compound, symmetry, case, lab value, method, remark, result
La3PtGa5 intermetallic, P-62m, -, -, DFT (PBEsol), -, density of electronic states g(E) within roughly 0.2 eV on either side of the Fermi level 0.533 states/eV per atom
MnFe3Co2Ni2 intermetallic, Amm2, -, -, MACE-MPA-0 (machine-learned potential), without LO-TO splitting, highest Γ-point phonon frequency 240 cm-1
CaTiAs2O8, P-3, -, -, MACE-MPA-0 (machine-learned potential), doubtful, GH 39.70 GPa; Hill Young's modulus EH 102.5 GPa; single-crystal elastic constant C11 166.5 GPa; single-crystal elastic constant C12 95.38 GPa; single-crystal elastic constant C13 36.37 GPa; single-crystal elastic constant C33 108.0 GPa
vacancy-ordered double perovskite Cs2PtCl6, Fm-3m, -, -, vdW-DF3-opt1, -, harmonic mean of the directional hole effective masses 3.121 m0
LiNbO3-type MgTiO3, R3c, -2% biaxial strain in the (0001) plane, "unstrained MgTiO3 (geikielite, R-3): band gap = 3.7 eV", r2SCAN+rVV10, -, calculated lowest direct band-gap energy E_dir 4.108 eV
Ge3Si3N8, R3, +0.75% biaxial strain in the (0001) plane, -, evGW0@r2SCAN, -, calculated lowest direct band-gap energy E_dir 5.044 eV
Sc4Se3Te3, R-3m, (0001) plane strained biaxially by +0.75%, -, HSE06+D3, -, unit cell dimension a 4.014 Å; unit-cell parameter c 59.28 Å; density 4.815 g cm⁻³; average nearest-neighbor distance 2.765 Å; shortest Sc–neighbor distance in the first coordination shell 2.620 Å; distance from scandium to the furthest atom in its first coordination sphere 2.878 Å
Mo3Se4Te2, P3m1, at 2 GPa, -, evGW0@r2SCAN, -, calculated lowest direct band-gap energy E_dir 1.203 eV
cobalt nickel phosphide (CoNiP), P4/nmm, (100) plane strained biaxially by +3%, -, MACE-MPA-0 (machine-learned potential), -, V/N 11.1 A^3/atom
C4H12F4O2Se2Sn2, P-1, 2 GPa, -, PBEsol+D3(BJ), -, harmonic mean of the directional hole effective masses 1.926 m0
β-tin selenide, -, 2 GPa, "SnSe (orthorhombic GeS type, Pnma) at ambient pressure: band gap = 0.9 eV", DFT-LDA, -, calculated band gap 0.00 eV
lithium titanium tin oxide (Li8TiSnO8), Amm2, -, -, DFT (PBEsol), -, average electron effective mass 0.74 m0